Compound & Space group & System & Functional & Remark & Result & lab value \\
\hline
Si$_{2}$CGe & Pmn2$_{1}$, no. 31 & (001) in-plane biaxial strain of -0.75% & PBEsol & - & maximum first-shell C–neighbour separation r$_{max}$ 1.971 Å; strain along the (001) plane normal 0.673 % & - \\
ZnAl$_{2}$SnO$_{6}$ & P$\bar{3}$m1, no. 164 & - & PBE+D3(BJ) & - & length of lattice vector a 3.114 Å; cell parameter along the c axis 13.48 Å; ρ 4.899 g/cc; average nearest-neighbor distance 1.899 Å & - \\
PbZrO$_{3}$ & I4/mcm, no. 140 & - & LDA & - & m$_{h}$* (harmonic average over directions) 0.803 m0 & - \\
Tm$_{4}$Mn$_{4}$Sn$_{7}$ & I4/mmm, no. 139 & - & PBE & - & volume per atom 22 Å³/atom & volume 21.54 Å³/atom (diffraction) \\
Cr$_{3}$NiO$_{6}$ & R3, no. 146 & cell parameters taken from Ti$_{3}$NiO$_{6}$ & LDA & doubtful & magnetization M 0.9 μB/atom & - \\
FeB-type YNi & - & (100) in-plane biaxial strain of +2.25% & PBEsol & - & maximum first-shell Ni–neighbour separation r$_{max}$ 2.537 Å; strain along the (100) plane normal -2.809 % & - \\
ordered Mg$_{0.5}$Zn$_{0.5}$O & R$\bar{3}$m, no. 166 & uniaxially strained by +2% along [1$\bar{1}$00], zero transverse strain & PBE & - & calculated direct band gap 2.567 eV & Mg0.5Zn0.5O (alloy, P63mc): band gap 4.5 eV (film) \\
C & - & sheet, +4% uniaxial strain in its plane, at right angles to a shortest lattice vector & CHGNet 0.3.0 (machine-learned potential) & - & E$_{strain}$ 33.00 meV per atom; σ$_{2D}$ (uniaxial, tensile positive) 10.11 N/m & - \\
HAlO$_{2}$ & - & atomically thin sheet, ε$_{yy}$ = +2.4%, other strain components zero, y in-plane and ⊥ shortest lattice vector & HSEsol & doubtful: the run may have ended in a false, metastable or unconverged electronic or spin state & calculated VBM–CBM gap 5.9 eV & - \\
MnFe2PdNi2 & Cm & - & PBEsol & - & volume per atom 12 Å³/atom & - \\
K$_{4}$SrSe$_{2}$I$_{2}$ & P4/mmm, no. 123 & - & PET-OMat-S (machine-learned potential) & - & elastic stiffness constant C$_{44}$ 3.17 GPa; ν$_{VRH}$ 0.401 & - \\
NaTl-type LiAl & - & (111) in-plane biaxial strain of -1% & PBE & without LO-TO splitting & ω$_{max}$(Γ) 394 cm-1 & - \\
YAlN$_{2}$ & I4$_{1}$/amd, no. 141 & - & r2SCAN & without LO-TO splitting & ω$_{max}$(Γ) 659 cm-1 & - \\
Cd$_{3}$SeTe$_{2}$ & Imm2, no. 44 & - & PET-OMat-S+D3(BJ) (machine-learned potential) & - & volume per atom 33 Å³/atom & - \\
demicheleite-(Br) (BiSBr) & Pnma, no. 62 & (010) in-plane biaxial strain of -2% & PET-MAD-S 1.6+D3(BJ) (machine-learned potential) & - & E$_{strain}$ 2.631 meV per atom; average in-plane stress (σ$_{xx}$ + σ$_{yy}$)/2 (tensile > 0) -0.779 GPa & - \\
Ba$_{2}$TiSnO$_{6}$ & P4/mmm, no. 123 & (001) in-plane biaxial strain of -1.5% & LDA & - & volume per atom 13 Å³/atom & - \\
Mn$_{2}$AlB$_{2}$ MAB phase & Cmmm, no. 65 & - & PBEsol & - & magnetization M 0.1 μB/atom & - \\
La$_{2}$ScAlO$_{6}$ & I4/m, no. 87 & (001) in-plane biaxial strain of +2% & HSE06 & - & calculated direct band gap 5.155 eV & - \\
NiPt$_{2}$ & Fm$\bar{3}$m, no. 225 & - & MACE-MPA-0 (machine-learned potential) & - & volume per atom 16 Å³/atom & - \\
Ba$_{3}$HfTi$_{2}$O$_{9}$ & Cmmm, no. 65 & ε_[100] = -2%, uniaxial & PBE & - & E$_{strain}$ 4.780 meV per atom; longitudinal stress in uniaxial tension (+) or compression (−) -5.466 GPa & - \\
ordered Si$_{0.5}$Sn$_{0.5}$ & P3m1, no. 156 & (0001) in-plane biaxial strain of -1.5% & PBE & - & near-Fermi-level density of states (DOS, window half-width ≈ 0.2 eV) 0.188 states/eV per atom; E$_{strain}$ 3.599 meV per atom; average in-plane stress (σ$_{xx}$ + σ$_{yy}$)/2 (tensile > 0) -1.515 GPa & - \\
LuInGaAlO$_{6}$ & Cm, no. 8 & ε_[010] = +2.4%, uniaxial & PBEsol & doubtful & m$_{h}$* (harmonic average over directions) 2.198 m0 & - \\
CaAl2Si2-type BaCd$_{2}$As$_{2}$ & - & - & PBE & - & calculated direct band gap 0.221 eV & band gap 0.73 eV (powder, photoluminescence) \\
HgMoNSb & P3m1, no. 156 & - & MACE-MPA-0 (machine-learned potential) & - & Hill shear modulus 13.97 GPa; Young's modulus (Voigt–Reuss–Hill average) 37.50 GPa; elastic stiffness constant C$_{11}$ 53.73 GPa; elastic stiffness constant C$_{12}$ 31.18 GPa; elastic stiffness constant C$_{13}$ 23.09 GPa; elastic stiffness constant C$_{33}$ 103.7 GPa & - \\